InGaAl₂N₄ (Pm) (-0.75% uniaxial strain along [100]) was studied in DFT-PBEsol, where its static relative permittivity equals 10.0.

Within DFT-PBE, 2H delafossite copper gallium oxide is found to have a static relative permittivity of 10.6.

Within DFT-PBEsol, Mg$_{2}$Cd$_{2}$SeTe$_{3}$ (No. 42) is found to have a static relative permittivity of 9.5.

Within DFT-PBE, rock-salt lithium hydride (strained +5.4% in shear between [110] and [001]) is found to have a static relative permittivity of 14.8. Measurements on unstrained LiH (Fm-3m) find a static permittivity of 12.9 (table mostly at 300 K).

Within DFT-PBEsol, the sodium lithium sulfide NaLiS$_{2}$ (No. 194) (remark: doubtful) is found to have a static relative permittivity of 8.5.

defect chalcopyrite cadmium gallium telluride (No. 82) was studied in DFT-PBE (remark: doubtful), where its static relative permittivity equals 13.1.

ScN (scandium mononitride) (No. 186) (lattice parameters set to GaN values) was studied in DFT-r2SCAN, where its static relative permittivity equals 10.5. When ScN (Fm-3m) is measured, the static permittivity is 29.5 (film, spectroscopic ellipsometry).

Within PBE+D3(BJ), 2H-WSe2 (P63/mmc) (-1.2% uniaxial strain along [0001]) is found to have a static relative permittivity of 13.6. Experiment gives unstrained WSe2 (P63/mmc) a static permittivity of 16 (in the basal plane).

Ge$_{2}$CO$_{2}$ (No. 119) (-2.4% (001) biaxial strain) was studied in PBE+D3(BJ), where its static relative permittivity equals 8.6.

TiO$_{2}$ (titania) (No. 180) was studied in DFT-r2SCAN, where its static relative permittivity equals 7.8. Measurements on TiO2 (phase not stated) find a static permittivity of 100 (typical value).

Within DFT-PBEsol, ferroelectric LN is found to have a static relative permittivity of 38.6. When LiNbO3 (R3c) is measured, the static permittivity is 28 (single crystal, 298 K, component along modulating field).

Within DFT-PBEsol, Sc4AlGaN6 (C2/m) is found to have a static relative permittivity of 71.4.

the sodium platinum oxide Na$_{2}$PtO$_{2}$ (No. 71) (under uniaxial strain of +1.5% in the [001] direction, other dimensions fixed) was studied in DFT-r2SCAN, where its static relative permittivity equals 8.4.

the cadmium zinc sulfide CdZn$_{7}$S$_{8}$ (No. 156) (strained +3.6% in shear between [0001] and [1-100]) was studied in DFT-PBE, where its static relative permittivity equals 9.6.

Within DFT-PBEsol, AgAlO2 (P63/mmc) is found to have a static relative permittivity of 10.6.

Within DFT-PBEsol, the barium lanthanum aluminum oxide BaLaAlO$_{4}$ (No. 107) is found to have a static relative permittivity of 27.3.

Within DFT-PBEsol, the yttrium aluminum nitride YAlN$_{2}$ (No. 166) is found to have a static relative permittivity of 34.2.

Within DFT-PBE, cubic double perovskite strontium aluminum tantalate is found to have a static relative permittivity of 26.9. Experimentally, it has a static permittivity of 12.

Within DFT (LDA), Al$_{4}$PAsSb$_{2}$ (No. 82) (remark: doubtful) is found to have a static relative permittivity of 12.4.

the scandium indium oxide ScInO$_{3}$ (No. 8) was studied in DFT-r2SCAN, where its static relative permittivity equals 17.2.

Within DFT-PBEsol, ceria (CeO2) (Fm-3m) (+1% biaxial strain in the (111) plane) is found to have a static relative permittivity of 29.0. Experimentally, unstrained CeO2 (Fm-3m) has a static permittivity of 26 (bulk).

wurtzite lithium fluoride (No. 186) (-1% (0001) biaxial strain) was studied in DFT-PBEsol, where its static relative permittivity equals 4.3. In experiments on unstrained LiF (cubic, Fm-3m), the static permittivity is 9.

Within DFT-PBEsol, the lutetium yttrium oxide LuYO$_{3}$ (No. 156) is found to have a static relative permittivity of 19.0.

CdZnS2 (P-4m2) (-1% uniaxial strain along [110]) was studied in DFT (LDA), where its static relative permittivity equals 9.3.